Calculated properties

At the DFT-PBE level, V2TiWO8 in Pm (under +3.6% shear between [010] and [001]) shows a mean density of states in a window of roughly ±0.4 eV centred on E_F of 0.388 states/eV per atom, an electron spin polarization in an energy window around E_F of 69.42 %, a maximum site-projected spin moment of 1.543 Bohr magnetons, a ΔE vs. the undeformed cell of 4.522 meV per atom and a stress in shear of 3.752 GPa.
According to PBE+D4, GaS in R-3m has a cell volume per atom of 21.2 Å^3/atom. Experiment gives GaS (P63/mmc) a volume of 21.57 Å³/atom (diffraction).
According to DFT-PBE, BAl6PAs6 in Imm2 has an effective mass of electrons of 0.24 m0.
According to DFT (LDA), V3Si4As2 in C222 (remark: doubtful: it includes the strain energy of another functional's geometry) has a ΔE_f of -0.41 eV atom⁻¹.
At the DFT-PBEsol level, alpha-CrSr2O4 in I4/mmm (remark: not the ground state; doubtful) shows a mean density of states in a window of roughly ±0.4 eV centred on E_F of 0.484 states/eV per atom.
At the DFT-PBE level, KLiBr3 in R-3c shows a ΔE_f of -1.26 eV atom⁻¹.
According to DFT-PBEsol, MgZn3Se4 in R3m has a ΔE_f of -0.79 eV atom⁻¹.
According to DFT-PBEsol, MoVC2 in P4/mmm (under biaxial strain of +0.75% in the (110) plane) has a mean density of states in a window of roughly ±0.2 eV centred on E_F of 0.578 states/eV per atom and an average band velocity magnitude at E_F of 5.212 10⁵ m/s.